compound	symmetry	case	method	remark	result	experiment
Na2CdZn3AlGaS8	P1	-	optPBE-vdW	-	computed band gap 2.15 eV	-
As$_{3}$Ga$_{5}$InSb$_{3}$	P3m1, trigonal	-	PBEsol	-	cell volume per atom 26.5 Å^3/atom	-
ordered Ba$_{0.5}$Sr$_{0.5}$CdF$_{4}$	Cm, monoclinic	-	SevenNet-l3i5 (machine-learned potential)	-	highest Gamma-point phonon wavenumber of the calculated cell 426.8 cm⁻¹	-
Ag$_{2}$LaSi$_{2}$	I4/mmm, tetragonal	-	PBEsol+U+SOC	-	density of electronic states g(E) within roughly 0.2 eV on either side of the Fermi level 0.259 states/eV per atom	-
AgCuMo$_{5}$Ti	Pmm2, orthorhombic	-	r2SCAN	-	computed band gap 0.00 eV	-
Al$_{2}$As$_{3}$In$_{3}$N$_{2}$	R3m, rhombohedral	-	r2SCAN	-	computed band gap 0.00 eV	-
Ag4SiGeS6	Cm	-	AM05	doubtful: it includes the strain energy of another functional's geometry	heat of formation -0.23 eV per atom	-
Be2F3I	Cm	-	r2SCAN+D3(BJ)	-	cell volume per atom 19.0 Å^3/atom	-
AlIn$_{2}$NP$_{2}$	Cm, monoclinic	-	mBJ	doubtful	m$_{h}$* (harmonic average over directions) 0.626 m0	-
AlTa	P2$_{1}$3, cubic	with the lattice vectors of TaSn	WC	-	computed band gap 0.00 eV	unstrained AlTa (phase not stated): band gap = 0 eV (metallic, no gap)
Pt7Ni	Fm-3m	+1% biaxial strain in the (001) plane	LDA	-	density of electronic states g(E) within roughly 0.2 eV on either side of the Fermi level 1.783 states/eV per atom; DOS spin polarization near E$_{F}$ -23.45 %; maximum local spin moment 0.826 μ_B	-
Al3GaN2As2	Cmm2	-	N12	-	heat of formation -0.34 eV per atom	-
PbSSeSr	R3m, rhombohedral	-	PBEsol	-	K$_{0}$ 53 GPa	-
CdS$_{2}$Sn	C2/m, monoclinic	-	M06-HF	-	computed min. direct gap 4.512 eV	-
NbSiW	Pnma, orthorhombic	-	SG4	-	cell volume per atom 15.3 Å^3/atom	-
ordered In$_{0.2}$Al$_{0.8}$N	I$\bar{4}$m2, tetragonal	-	HSE06	-	computed band gap 3.49 eV	In0.2Al0.8N (alloy, P63mc): band gap = 4.24 eV (film, along c, 300 K, spectroscopic ellipsometry)
WMoSi2	P21/m	-	PBEsol	doubtful	intrinsic resistivity at 300 K 27.7 μΩ cm	-
AsIn$_{2}$N	P3m1, trigonal	-	PBEsol	doubtful: two programs disagree under PBEsol	ρ$_{0λ}$ along c 78.50 10⁻¹⁶ Ω m²	-
MoRuSi	I4mm, tetragonal	-	HISS	-	computed band gap 0.00 eV	-
AgO$_{2}$Y$_{2}$	Fmmm, orthorhombic	-	PBEsol	-	density of electronic states g(E) within roughly 0.4 eV on either side of the Fermi level 0.204 states/eV per atom	-
La2SnSe4	C2/m	-	HSE06	-	computed min. direct gap 1.887 eV	-
CsF$_{6}$LiSn	P312, trigonal	-	PBEsol	-	heat of formation -2.76 eV per atom	-
CoGdGe$_{3}$	Fmm2, orthorhombic	-	PBEsol+U	-	density of electronic states g(E) within roughly 0.4 eV on either side of the Fermi level 0.323 states/eV per atom; DOS spin polarization near E$_{F}$ 2.45 %; maximum local spin moment 6.901 μ_B	-
Au$_{4}$V	I4/mmm, tetragonal	biaxially strained by +3% in the (001) plane	PBEsol	without LO-TO splitting	highest phonon wavenumber at q = 0 (without LO–TO splitting) 241 cm⁻¹	-
O$_{6}$Sc$_{3}$Y	R$\bar{3}$, rhombohedral	-	r2SCAN	-	heat of formation -3.77 eV per atom	-
BaCu$_{2}$HfS$_{4}$	I222, orthorhombic	+2.4% [100] uniaxial strain, lateral dimensions fixed	r2SCAN	-	softest optical mode frequency at q = 0 (negative if unstable) 30.02 cm⁻¹; average high-frequency dielectric constant 5.718; polarization-averaged long-wavelength refractive index 2.391	-
LaPd$_{2}$Y	Pm, monoclinic	-	HISS	-	cell volume per atom 24.3 Å^3/atom	-
Au$_{2}$SbSn	R3m, rhombohedral	-	PBEsol	-	K$_{0}$ 88 GPa	-
Ag$_{3}$HfS$_{4}$	P$\bar{4}$3m, cubic	-	r2SCAN	without LO-TO splitting	highest phonon wavenumber at q = 0 (without LO–TO splitting) 369 cm⁻¹	-
CuRuZr$_{4}$	Cmmm, orthorhombic	biaxially strained by -1% in the (100) plane	r2SCAN	-	a-axis length 4.674 Å; b lattice parameter 10.65 Å; unit cell dimension c 4.576 Å; mass density 7.717 g/cm³; avg. NN distance r$_{NN}$ 2.806 Å; min. Zr–1NN distance 2.801 Å	-
Al$_{4}$As$_{4}$SZn	R3m, rhombohedral	-	r2SCAN	-	heat of formation -0.70 eV per atom	-
ordered Mg$_{0.4}$Zn$_{0.6}$Se$_{0.8}$Te$_{0.2}$	R3m, rhombohedral	-	optB88-vdW	doubtful: it includes the strain energy of another functional's geometry	heat of formation -0.84 eV per atom	-